With DFT-PBE, we obtain for Si₃Ge₂Sn [P3m1] (uniaxially strained by +1.5% along [11̄00]) a volume per atom of 24.2 Å3/atom. Calculations on Hf₄SSe₆Te [Pm] (under biaxial strain of +2.4% in the (001) plane) with PBE+D3(BJ) yield a longest center-to-vertex distance in the S coordination polyhedron of 2.562 Å and a lattice strain Δd/d_0 of the (001) planes of -1.122 %. With DFT-PBE, we obtain for Hf5ZrN6 [P-6m2] (-3.6% biaxial strain in the (11-20) plane, other dimensions held) (remark: doubtful) an energy difference ΔE with respect to the unstrained lattice of 69.01 meV per atom. Calculations on Li2MgCrF7 [Ima2] with PBE+U yield a heat of formation of -3.31 eV/atom. Calculations on γ′-Ni₃Ga with DFT-PBE yield a net magnetic moment μ of 0.20 Bohr magnetons per atom. As measured, Ni3Ga (Pm-3m) has a saturation moment per atom of 0.122 μB (doped with 1 at.% Fe; printed per Fe atom, magnetization). Calculations on LiLa₂RuO₆ [P2₁/c] (uniaxially strained by +1.5% along [010], zero transverse strain) with DFT-PBE (remark: not the ground state) yield a max. atomic spin moment m_s of 1.481 Bohr magnetons, an energy difference ΔE with respect to the unstrained lattice of 1.012 meV per atom and a uniaxial stress σ (positive in tension) of 1.688 GPa. As measured, unstrained LiLa2RuO6 (P21/c) has an ordered moment of 2.2 μB (for Ru, give or take 0.2, by neutron diffraction). Calculations on VTaNbC₃ [P3m1] with DFT-PBEsol yield a density of states at the Fermi energy of 0.397 states/eV per atom. With PET-OMat-S (machine-learned potential), we obtain for Sn₃Ge₅ [P4̄3m] a volume per atom of 28.5 Å3/atom. With DFT-PBE, we obtain for InGaO₃ [R3̄] a volume per atom of 11.6 Å3/atom. Experiment gives InGaO3 (P63/mmc) a volume of 11.42 Å³/atom (diffraction). With SCAN, we obtain for a two-dimensional (2D) nanosheet of GeSc₂Te₄ (ε_xx = +2.4%, other strain components zero, x ∥ shortest lattice vector) a calculated band gap E_g of 1.02 eV. Calculations on InGaNSb [R3m] with PET-OMat-S (machine-learned potential) yield a heat of formation of 0.11 eV/atom. Calculations on SrNbO3 [Pm-3m] (on the lattice of SrFeO3) with DFT-PBEsol yield a K_0 of 379 GPa. Calculations on Ca₄Co₁₃B₄ [Cmmm] with DFT-PBE yield a heat of formation of 0.11 eV/atom. Calculations on monoclinic hafnium(IV) oxide (under biaxial strain of -2% in the (001) plane) with PET-OMat-S (machine-learned potential) yield an energy difference ΔE with respect to the unstrained lattice of 11.93 meV per atom and a mean in-plane stress (negative in compression) of -8.317 GPa. With DFT-PBEsol, we obtain for a two-dimensional (2D) nanosheet of GeSb₂Se₂Te₂ an avg. NN distance r_NN of 2.858 Å, a thickness d from the bottommost to the topmost atom of 10.55 Å, a lattice parameter a of 4.071 Å and an avg. NN distance at the Sb site (6 neighbors) of 2.926 Å. With PET-OMat-S (machine-learned potential), we obtain for In4Sb3P [P-43m] a lowest zone-centre optic mode frequency (negative when imaginary) of 37.10 cm⁻¹. Calculations on In₃AlN₄ [C2/m] (uniaxially strained by -1% along [001]) with DFT-PBEsol yield a longest center-to-vertex distance in the Al coordination polyhedron of 2.283 Å and an average transverse strain of 0.324 %. Calculations on CoCuSbP [P3m1] with DFT-PBE yield a density of states within about 0.2 eV of the Fermi energy of 0.533 states/eV per atom and a mean carrier speed at the Fermi energy of 4.993 10⁵ m/s. Calculations on Mg3Li2Au [P-3m1] (+1.5% biaxial strain in the (10-10) plane) with RPBE yield a density of states within about 0.2 eV of the Fermi energy of 0.351 states/eV per atom, an energy difference ΔE with respect to the unstrained lattice of 2.445 meV per atom and a mean in-plane stress (negative in compression) of 1.233 GPa. Calculations on AuBe5-type HfNi₅ with DFT-PBEsol (remark: doubtful: the k-mesh, or the interpolation on it, may be too coarse) yield a density of states within about 0.2 eV of the Fermi energy of 1.105 states/eV per atom. With PBE+D3(BJ), we obtain for Mo₄SSe₅Te₂ [Pm] a minimum first-shell distance around Se of 2.528 Å and a longest center-to-vertex distance in the Se coordination polyhedron of 2.537 Å. Calculations on B2 CuZr with LAK yield a heat of formation of -0.05 eV/atom. With PBE+D3(BJ), we obtain for Tl₄Ga₄S₃Se₅ [P3m1] a volume per atom of 26.3 Å3/atom. Calculations on BST 50/50 [Cm] (+1.5% shear deformation between [100] and [010]) with DFT-PBEsol yield a CBM effective mass of 0.65 m0.